DFT results

At the DFT (PBEsol) level, HgCd2S2Se (R3m) shows a volume of 26.2 Å³/atom.

According to PET-OMat-S (machine-learned potential), Ti2InGe (P4/mmm) has a formation energy of -0.31 eV/atom.

At the DFT (r2SCAN) level, Zr2GaC (P63/mmc) shows a calculated band gap of 0.00 eV.

At the r²SCAN+SOC level, CrCl6 (P-31m) (at the lattice parameters of MoCl6) shows a net magnetic moment of 0.00 μB/atom.

At the rSCAN level, Sr2Ca2Sb2S (I4/mmm) shows a hole mass (harmonic mean over directions) of 0.393 m_e.

At the MACE-MPA-0 (machine-learned potential) level, KFeAlH6 (P312) shows a lowest optical phonon at the zone centre (negative if imaginary) of 88.40 cm⁻¹.

According to DFT (r2SCAN), Zr2Ir2Zn (P4/mbm) has a formation energy of -0.70 eV/atom.

According to MACE-MPA-0 (machine-learned potential), RuVMo2N2 (Amm2) has a volume of 11.8 Å³/atom.

At the DFT (PBEsol) level, TiIn3C3 (P63/mmc) shows an elastic constant C33 of 100.1 GPa, an elastic constant C44 of 28.27 GPa, a Poisson's ratio (Hill average) of 0.347, a longitudinal speed of sound in a polycrystal of 4.828 km/s, a transverse speed of sound in a polycrystal of 2.335 km/s and an elastic Debye temperature of 316.8 K.

When C28H18N2O2 (P21/c) is measured, the optical gap is 1.7 eV (film, UV-vis absorption edge). At the HSE06+D3(BJ) level, C28H18N2O2 (P21/c) (external pressure of 6 GPa) shows a calculated smallest direct gap of 0.555 eV.

According to DFT (r2SCAN), ordered Sc0.75Al0.25N (P2/m) (+0.75% isotropic strain within the (100) plane) has a calculated smallest direct gap of 0.636 eV.

At the PBEsol+SOC level, CrFe5Cu2 (I4/mmm) (remark: doubtful) shows a density of states within about 0.2 eV of the Fermi level of 1.106 states/eV per atom, a largest spin moment on one atom of 2.441 μB and a largest orbital moment on one atom, in size of 0.062 μB.

At the DFT (r2SCAN) level, Cs2CuAsCl6 (Fm-3m) shows a formation energy of -1.38 eV/atom.

Experiment gives unstrained Ta3B4 (Immm) a volume of 10.30 Å³/atom (diffraction). According to DFT (r2SCAN), Ta3B4 (Immm) (+1.5% uniaxial strain along [001]) has a volume of 10.4 Å³/atom.

According to DFT (PBEsol), CsAlF4 (P4/mmm) has a density of 4.374 g/cm³, a mean distance to the nearest neighbour of 2.006 Å, a lattice constant a of 3.718 Å, a lattice constant c of 6.479 Å and a mean distance from the Cs site to its 8 nearest neighbours of 3.013 Å.

According to DFT (LDA), Ti3TaSe8 (P-3m1) (at the lattice parameters of Hf3TaSe8) has a density of states within about 0.4 eV of the Fermi level of 0.554 states/eV per atom.